| formula | symmetry | system | lab value | method | result |
|---|---|---|---|---|---|
| tetragonal HfZrGe₂As₂ | P4mm, No. 99 | phosphorus substituting for arsenic (5-fold site), 1 of 8 replaced | - | r²SCAN | DOS within ~0.4 eV of EF 0.308 states/eV per atom |
| BaIr8P4 | P-1 | Te substituting for P, 1 in 8 | - | r²SCAN | substitutional energy 2.54 eV |
| triclinic Ga₂TeSe₂ | P1, No. 1 | - | Ga2TeSe2 (I41md): volume = 28.26 Å³/atom (diffraction) | GGA-PBEsol | volume per atom 26.6 A^3/atom |
| orthorhombic TiNb₂Mo₃(010) | Amm2, No. 38 | slab thickness = 9.1 Å | - | r²SCAN | work function Φ 4.59 eV |